With GW (G₀W₀@PBEsol), we obtain for monoclinic ordered In0.5Ga0.5N in #8 a computed lowest direct bandgap of 1.102 eV. In the lab, In0.5Ga0.5N (alloy, wurtzite, P63mc) shows a band gap of 1.75 eV (film, 295 K, optical absorption).